First-principles data

Within PET-OMAD-S (machine-learned potential), the (1 1 0) chalcopyrite-type CuPN2 surface (4.6 Å film) is found to have an E_surf of 1.6 J m⁻².
Within DFT-r2SCAN, Ag3PS4 (Pmn21) is found to have an enthalpy of formation of -0.3 eV per atom.
ordered InP0.6As0.4 (I-4m2) was studied in DFT-r2SCAN (remark: doubtful: it includes the strain energy of another functional's geometry), where its enthalpy of formation equals -0.4 eV per atom.
The (11-20) surface of YInP2 (R-3m) (6.0 Å film) was studied in PET-OMat-S (machine-learned potential), where its E_surf equals 1.0 J m⁻².
Within PET-MAD-S 1.6 (machine-learned potential), VGe2Sb (R3m) is found to have an atomic volume of 20 Å³ per atom.
Within DFT-r2SCAN, a thin film exposing the (101) face of BaZn2As2 (barium zinc arsenide) (about 12 Å thick (on the ordered crystal's own axes)) is found to have an electron affinity of 3.9 eV.
Within MACE-MPA-0 (machine-learned potential), TiIrO4 (P21/c) is found to have a B0 of 248 GPa.
Within PET-OMAD-S+D3(BJ) (machine-learned potential), Ga5P2As3 (Imm2) is found to have a VRH shear modulus G of 41.10 GPa, an aggregate Young's modulus Y (VRH) of 104.3 GPa, a Hill-averaged Poisson ratio of 0.269, a Vickers hardness HV from an empirical formula of 6.207 GPa, a polycrystalline longitudinal elastic wave velocity vl of 5.084 km s⁻¹ and a shear sound speed (polycrystalline) of 2.858 km s⁻¹.
Within PBE+D3(BJ), the (1 0 0) facet of Li-Sn compound Li2Sn5 (P4/mbm) (5.1 Å film) is found to have a WF of 3.7 eV.
The (10-10) facet of HfN (hafnium nitride) (P63/mmc) (8.2 Å film) was studied in vdW-DF2, where its WF equals 3.4 eV. In the lab, HfN (Fm-3m) shows a work function of 3.7 eV.
the (1 1 0) NaSi2N3 surface (Cmc21) (4.8 Å film) was studied in HSE06@PBE, where its theoretical bandgap energy equals 3.9 eV.
Within DFT (LDA), NaSr3IrO6 (sodium strontium iridium oxide) (R-3c) (remark: doubtful: it includes the strain energy of another functional's geometry) is found to have an enthalpy of formation of -2.6 eV per atom.
The (001) surface of NbW2Si6 (Fmmm) (6.8 Å film) was studied in DFT-PBE (remark: doubtful: it includes the strain energy of another functional's geometry), where its E_surf equals 2.3 J m⁻².
Within DFT-PBE, NaBaP (sodium barium phosphide) (P-62m) is found to have an enthalpy of formation of -0.8 eV per atom.
Within DFT-PBEsol, B20 CrSi is found to have an atomic volume of 12 Å³ per atom. Experiment gives it a volume of 12.33 Å³/atom (diffraction).
Within DFT-PBEsol, P_S in ordered PbS0.5Se0.5 (R-3m) (under +1.5% of biaxial strain in the (0001) plane ({111} on the underlying cubic axes), 14.3% P) is found to have a unit-cell edge length a of 4.308 Å, a lattice constant c of 20.42 Å, a mean dopant–neighbour distance over the 6 closest atoms of 2.896 Å and a relative change in volume per atom of -0.171 %.
Within DFT-PBEsol, Ga_Si (site 2 of 2) in ScSi2NbO8 (I-4m2) (1 in 6) (remark: doubtful) is found to have a total spin magnetic moment of the cell of 0.000 μB and a maximum spin magnetic moment on a single atom of 0.000 μB.
Within DFT-PBE, Li2PdH4 (lithium palladium hydride) (I4/mmm) is found to have a lowest q = 0 optical phonon frequency ν_opt (minus sign if imaginary) of 210.1 cm⁻¹.
LiNO2 (Imm2) was studied in DFT-PBE, where its mean electronic dielectric constant ε∞ equals 2.658 and its polarization-averaged long-wavelength refractive index equals 1.630.
The (001) surface of IrS2 (Pa-3) (8.5 Å film) was studied in DFT-PBE, where its density of states within about 0.2 eV of the Fermi energy equals 0.467 states/eV per atom.
A neutral Ge vacancy in GeSi5 (I-4m2) (30-atom cell, Ge-rich) was studied in DFT-PBE (remark: doubtful: it includes the strain energy of another functional's geometry), where its defect formation enthalpy ΔHf equals 3.3 eV.
A two-dimensional structure of ordered Ga0.5Al0.5Te (under -0.8% of biaxial strain in its plane) was studied in HSEsol, where its theoretical widest band gap in the vicinity of the Fermi level equals 2.449 eV and its theoretical energy gap between occupied and unoccupied states equals 2.449 eV.
the (1 1 0) HfSiO4 surface (I41/amd) (9.3 Å film) was studied in revPBE (remark: doubtful: it includes the strain energy of another functional's geometry), where its E_surf equals 1.1 J m⁻².
Within DFT-PBE, the (0 1 0) Ge3SSeTe surface (Cm) (6.0 Å film) is found to have an E_surf of 0.3 J m⁻².